Computed values

Within DFT (PBEsol), YbMnSb2 (P4/nmm) (spins up-up-down-down) (remark: 4f moments left out) is found to have a DOS near EF (about ±0.4 eV) of 0.594 states/eV per atom, a largest on-site spin moment of 3.102 μ_B and an energy relative to the ferromagnetically initialized state of -75.96 meV per Mn atom. In the lab, YbMnSb2 (orthorhombic Pnma) shows an ordered moment of 3.17 μB (single crystal, for Mn, single-crystal neutron diffraction).
LuB12 (Fm-3m) was studied in DFT-LDA, where its DOS near EF (about ±0.4 eV) equals 0.073 states/eV per atom.
Within WC, Al2CoNb (I4/mmm, No. 139) (spins ferromagnetic) is found to have a DOS near EF (about ±0.4 eV) of 1.084 states/eV per atom, a spin polarisation in the vicinity of the Fermi level of -9.64 % and a largest on-site spin moment of 0.530 μ_B.
As4Cd2GeSi (P1, No. 1) (on the lattice of Hg2GeSiAs4) was studied in DFT (PBEsol), where its DOS near EF (about ±0.4 eV) equals 0.216 states/eV per atom.
C4CrMo2W (Pmm2, No. 25) (Pmm2 order with 44% unlike pairs) was studied in DFT (PBEsol), where its DOS near EF (about ±0.4 eV) equals 0.253 states/eV per atom.
Within r2SCAN meta-GGA, Co2NiIr2Al5 (P-1) (P-1 order) (remark: doubtful: a missing or small moment may come from starting with too little spin, or none) is found to have a DOS near EF (about ±0.4 eV) of 0.398 states/eV per atom.
MoNi5Si6 (P4mm) was studied in DFT (PBEsol), where its DOS near EF (about ±0.4 eV) equals 0.364 states/eV per atom.
Within PBEsol+SOC, CFeN2 (Cmcm, No. 63) is found to have a DOS near EF (about ±0.4 eV) of 0.618 states/eV per atom, a largest on-site spin moment of 3.148 μ_B and a maximum absolute m_orb over all atomic sites of 0.066 μ_B.
HfTe4Ti (P-1, No. 2) was studied in rVV10, where its DOS near EF (about ±0.4 eV) equals 0.483 states/eV per atom, its G_Hill equals 18.70 GPa, its aggregate Young's modulus Y (VRH) equals 46.79 GPa, its highest phonon frequency at q = 0 for the cell used in the calculation equals 230.0 cm-1, its relative energy vs. P2/m ordering equals -0.613 meV atom⁻¹ and its Poisson's ratio (Voigt–Reuss–Hill average) equals 0.251.
Within OFR2, CoPdO3 (R-3) is found to have a DOS near EF (about ±0.4 eV) of 0.646 states/eV per atom.
Within DFT (PBEsol), NiPtZn10 (Imm2, No. 44) is found to have a DOS near EF (about ±0.4 eV) of 0.281 states/eV per atom.
Ba3CoIr2La6 (P-31m, No. 162) was studied in vdW-DF-cx, where its DOS near EF (about ±0.4 eV) equals 1.005 states/eV per atom.
Within DFT-LDA, HfZn3Zr2 (P4/mmm, No. 123) is found to have a DOS near EF (about ±0.4 eV) of 0.509 states/eV per atom.
Within MS2, CoFeMnNi (Pmm2, No. 25) (on the lattice of MnFePtNi) is found to have a DOS near EF (about ±0.4 eV) of 0.774 states/eV per atom, a spin polarisation in the vicinity of the Fermi level of -9.04 % and a largest on-site spin moment of 3.536 μ_B.
MoReSe8VW (Pmm2, No. 25) was studied in rVV10, where its DOS near EF (about ±0.4 eV) equals 0.492 states/eV per atom.
Co6IrNi5 (Cmmm, No. 65) (+4.5% uniaxial strain along [001]) was studied in HSE06 hybrid DFT, where its DOS near EF (about ±0.4 eV) equals 0.410 states/eV per atom, its spin polarisation in the vicinity of the Fermi level equals -43.59 % and its largest on-site spin moment equals 2.210 μ_B.